{"formula": "TiVGe4", "sg": "F222", "xc": "PET-MAD-S 1.6 (machine-learned potential)", "ΔE_f [eV atom⁻¹]": -0.3}
{"formula": "TaW5N6", "sg": "P-6m2", "xc": "PBE", "ΔE_f [eV atom⁻¹]": -0.2}
{"formula": "WReTe4", "case": "2D slab", "xc": "r2SCAN", "remark": "doubtful: it includes the strain energy of another functional's geometry", "ΔE_f [eV atom⁻¹]": 0.0}
{"formula": "Ca2H3NO6", "sg": "P-62m", "xc": "PBEsol+D3(BJ)-ATM", "remark": "doubtful: it includes the strain energy of another functional's geometry", "ΔE_f [eV atom⁻¹]": -1.7}
{"formula": "ZrSiO4", "sg": "Pmmm", "measured": "ZrSiO4 (I41/amd): formation enthalpy -2034 kJ/mol", "xc": "MACE-MPA-0 (machine-learned potential)", "ΔE_f [eV atom⁻¹]": -2.8}
{"formula": "AuGaSe2", "sg": "P3m1", "xc": "PW91", "ΔE_f [eV atom⁻¹]": -0.2}
{"formula": "rock-salt CrN", "sg": "Fm-3m", "measured": "formation enthalpy -29.8 kcal/mol (298 K)", "xc": "BLYP", "remark": "not the ground state; doubtful", "ΔE_f [eV atom⁻¹]": -0.4}
{"formula": "tin dioxide", "sg": "P3221", "measured": "SnO2 (rutile, P42/mnm): formation enthalpy -138.8 kcal/mol, or -2.006 eV/atom", "xc": "MACE-MPA-0+D3(BJ) (machine-learned potential)", "ΔE_f [eV atom⁻¹]": -1.5}
{"formula": "HfZrMo2N4", "sg": "Pmm2", "xc": "MACE-MPA-0 (machine-learned potential)", "remark": "doubtful: it relaxed to a cell whose proportions differ from the given one's by over 8%", "ΔE_f [eV atom⁻¹]": -0.9}
{"formula": "NaBeAs", "sg": "P63/mmc", "xc": "LDA", "ΔE_f [eV atom⁻¹]": -0.4}
{"formula": "HfSi3C2Ge2", "sg": "P3m1", "xc": "rVV10", "ΔE_f [eV atom⁻¹]": 0.2}
{"formula": "Ni2AgSn", "sg": "F-43m", "xc": "MACE-MPA-0 (machine-learned potential)", "ΔE_f [eV atom⁻¹]": 0.1}
{"formula": "ZrRuN2", "sg": "R-3m", "xc": "r2SCAN", "ΔE_f [eV atom⁻¹]": -0.9}
{"formula": "LuGaAl2O6", "sg": "Cm", "xc": "r2SCAN", "remark": "doubtful: it includes the strain energy of another functional's geometry", "ΔE_f [eV atom⁻¹]": -2.9}
{"formula": "K2AgBiSb2", "sg": "P-4m2", "xc": "RPBE", "ΔE_f [eV atom⁻¹]": -0.3}
{"formula": "Zr6NbN7", "sg": "R-3m", "xc": "rSCAN", "remark": "doubtful: it includes the strain energy of another functional's geometry", "ΔE_f [eV atom⁻¹]": -1.9}